compound, space group, case, method, calculated direct band gap [eV], experiment
SnSSe, "C2/m, no. 12", "freestanding sheet, N = 3 layers", HSE06@PBE, 1.699, -
TiSnS4(110) surface, "Imma, no. 74", 5.0 Å thick film, HSE06, 1.581, -
2H-SiC(10-10) surface, -, H-terminated 8.0 Å slab, LDA, 3.222, "bulk SiC (cubic, F-43m): smallest direct gap = 6.0 eV (300 K)"
rutile GeO2, P42/mnm, "(110) surface, 15.7 Å film", AM05, 1.294, "bulk GeO2 (rutile, P42/mnm): band gap = 4.68 eV (10 K, optical absorption)"